At the DFT (r2SCAN) level, MgRu4Os2Al2Si7 (P-1) shows an energy of formation of -0.61 eV/atom.
According to r²SCAN+rVV10, Na2Bi2Ti3O10 (Pc) has an energy of formation of -2.59 eV/atom.
At the DFT (r2SCAN) level, Pr5In2As4 (I4/mmm) shows an energy of formation of -1.43 eV/atom.
According to hybrid DFT (HSE06), ZnGaAlSiN4 (Pc) has an energy of formation of -0.96 eV/atom.
According to DFT (r2SCAN), BaRu4P3 (P4/mmm) has an energy of formation of -0.77 eV/atom.
At the HSEsol level, Ba16CuAl6NbSb8S40 (P1) shows an energy of formation of -1.52 eV/atom.
According to DFT (r2SCAN), NaLa4Rh6Ga6 (Im-3m) has an energy of formation of -0.76 eV/atom.
At the DFT (r2SCAN) level, Mn40Fe15P (P1) shows an energy of formation of 0.07 eV/atom.
At the DFT (r2SCAN) level, HfW3C4 (R3m) shows an energy of formation of -0.30 eV/atom.
At the r²SCAN+rVV10 level, CsSc13In12Hf5Se36 (P-1) shows an energy of formation of -1.43 eV/atom.
According to DFT (r2SCAN), Ni4Pt3 (R3) has an energy of formation of -0.07 eV/atom.
In the lab, NiSe2 (Pa-3) shows a formation enthalpy of -0.3762 eV/atom (298 K, quoted from Gmelin's Handbook of Inorganic Chemistry). According to r²SCAN+rVV10, orthorhombic nickel diselenide has an energy of formation of -0.34 eV/atom.
According to DFT (r2SCAN), Pb12O17 (P-1) has an energy of formation of -1.10 eV/atom.
According to DFT (PBEsol), ScNi4Sn (F-43m) has an energy of formation of -0.45 eV/atom.
At the DFT (r2SCAN) level, Hf10Ge7 (P-31m) shows an energy of formation of -0.75 eV/atom.
According to r²SCAN+rVV10, Cs7Sc15S18 (R-3) has an energy of formation of -1.86 eV/atom.
According to DFT (r2SCAN), Y2NiSi3 (Fddd) has an energy of formation of -0.91 eV/atom.
According to DFT (r2SCAN), YCu2 (P6/mmm) has an energy of formation of -0.24 eV/atom.
According to DFT (r2SCAN), Ag2CdGeSe2S2 (Fmm2) has an energy of formation of -0.40 eV/atom.
Experiment gives Na2SiO3 (Cmc21) a formation enthalpy of -383.91 kcal/mol (298 K). At the DFT (r2SCAN) level, Na2SiO3 (sodium metasilicate) (P6_3mc) shows an energy of formation of -2.48 eV/atom.
At the DFT (r2SCAN) level, Lu9Zr10N20 (R-3m) shows an energy of formation of -1.94 eV/atom.
According to DFT (r2SCAN), Nd8As7AtO32 (P1) has an energy of formation of -2.45 eV/atom.
According to DFT (r2SCAN), Hf2CuAu2 (I4/mmm) has an energy of formation of -0.43 eV/atom.
At the DFT (r2SCAN) level, Mn2CoSn3 (Cmmm) shows an energy of formation of -0.04 eV/atom.